DFT results

[PBE+D3(BJ)] gallium selenide (GaSe), isolated sheet, two layers, parallel, Se over Se: a-axis lattice constant = 3.773 Å, mean distance to the closest neighbouring atom = 2.468 Å, thickness excluding van der Waals radii = 13.45 Å, interlayer separation d (center to center) = 8.613 Å
[revPBE+D3(BJ)] strontium selenite (SrSeO3) (P21/m, No. 11) (remark: doubtful): electron effective mass m* = 1.24 m_e
[DFT (PBE)] MgCuCo2N (P4/mmm, No. 123), 2 + 2 superlattice: atomic volume = 12 Å³/atom
[HSE06@PBE] AsSbSe2Te, isolated sheet, two layers, turned 180°, Se over Te (remark: doubtful): electron affinity χ = 4.5 eV
[DFT (PBEsol)] ZnHgHf2O6 (R-3, No. 148), 2 + 2 superlattice: atomic volume = 12 Å³/atom
[DFT (r2SCAN)] HfScV2Al4Sb4 (C222, No. 21), 2 + 2 superlattice (remark: doubtful: it includes the strain energy of another functional's geometry): heat of formation = -0.1 eV atom⁻¹
[DFT (PBE)] TaNb3Bi2P2 (Pmm2): DOS within ~0.4 eV of EF = 0.449 states/eV per atom
[DFT (PBE)] Cd4SSeTe2 (Pm, No. 6): density = 5.324 g cm⁻³, mean distance to the closest neighbouring atom = 2.675 Å, a-axis lattice constant = 6.309 Å, lattice parameter b = 4.486 Å, cell parameter along the c axis = 8.991 Å, lattice angle β of the conventional cell = 90.03 degrees
[optB88-vdW] Ru4Zn2SnGe (P4/mmm, No. 123), 3 + 3 superlattice: atomic volume = 15 Å³/atom
[DFT (r2SCAN)] BiAsSe2Te, isolated sheet, two layers, parallel, Te over Bi (remark: doubtful): electron affinity χ = 5.3 eV
[PBE+D3(BJ)] molybdenum ditelluride (MoTe2), isolated sheet, two layers, turned 180°, Te over Te: bilayer E_bind per unit area = 0.357 J/m^2
[DFT (PBEsol)] BaAgAs (P63/mmc, No. 194): a-axis lattice constant = 4.564 Å, cell parameter along the c axis = 8.877 Å, density = 6.638 g cm⁻³, mean distance to the closest neighbouring atom = 2.905 Å, average distance between As and its 3 nearest neighbours = 2.635 Å; vs experimental value: a = 4.607, c = 8.915 Å (powder XRD)
[rev-vdW-DF2] cubic scandium nitride: atomic volume = 11 Å³/atom; vs experimental value: volume 10.94 Å³/atom (diffraction)
[DFT (PBE)] rubidium tin bromide (RbSnBr3) (Pm-3m, No. 221): atomic volume = 40 Å³/atom
[HSE06@PBE] platinum disulfide (PtS2), isolated sheet, two layers, parallel, S over S: electron affinity χ = 4.5 eV
[DFT (PBEsol)] NbPbS2 (P63/mmc, No. 194): atomic volume = 21 Å³/atom
[PBE+D3(BJ)] TlAlSeTe (R3m): heat of formation = -0.2 eV atom⁻¹
[BLYP] AgAuYTlO4 (P3m1, No. 156), 1 + 1 superlattice (remark: doubtful): DOS within ~0.4 eV of EF = 0.096 states/eV per atom
[DFT (r2SCAN)] anti-K2NiF4-type Ca4As2O: calculated band-gap energy = 1.6 eV
[DFT (LDA)] LiCuClBr (Pm, No. 6), 1 + 1 superlattice: atomic volume = 20 Å³/atom
[DFT (r2SCAN)] TaV (Cmmm), 1 + 1 superlattice: calculated band-gap energy = 0.0 eV
[DFT (PBE)] Nb2CN (P-6m2, No. 187), 3 + 3 superlattice: atomic volume = 11 Å³/atom
[DFT (PBEsol)] TiPtSiGe (P21), 2 + 2 superlattice: density = 9.122 g cm⁻³, mean distance to the closest neighbouring atom = 2.521 Å, a-axis lattice constant = 5.528 Å, lattice parameter b = 6.248 Å, cell parameter along the c axis = 7.245 Å, lattice angle β of the conventional cell = 90.07 degrees
[DFT (PBE)] ordered Mg0.5Cd0.5Se (P3m1, No. 156): a-axis lattice constant = 4.321 Å, cell parameter along the c axis = 7.013 Å, density = 4.315 g cm⁻³, mean distance to the closest neighbouring atom = 2.622 Å, average distance between Mg and its 4 nearest neighbours = 2.610 Å